Simulation summary

DFT (LDA) predicts that trigonal ordered ZnS0.5Se0.5 (space group P3m1) has a volume of 20.0 Å³/atom.

DFT (PBEsol) gives Cu2RhPt (space group P4mm) a lowest optical phonon at the zone centre (negative if imaginary) of 114.4 cm⁻¹, a resistivity from phonons at 300 K (in the basal plane) of 12.66 μΩ cm, a resistivity from phonons at 300 K (along c) of 17.49 μΩ cm, an electron-phonon coupling constant λ of 0.311 and an electrons' mean free path at 300 K of 6.304 nm.

PBE+rVV10L predicts that CaF2-type cobalt disilicide has a volume of 12.7 Å³/atom. Experimentally, CoSi2 (Fm-3m) has a volume of 12.87 Å³/atom (diffraction).

DFT (r2SCAN) gives trigonal ordered Ge0.25Si0.75 (space group P3m1) ((0001)-plane biaxial strain: -0.8%) a hole mass (harmonic mean over directions) of 0.219 m_e, an energy relative to the unstrained cell of 2.010 meV/atom and a mean in-plane stress, positive in tension of -1.912 GPa.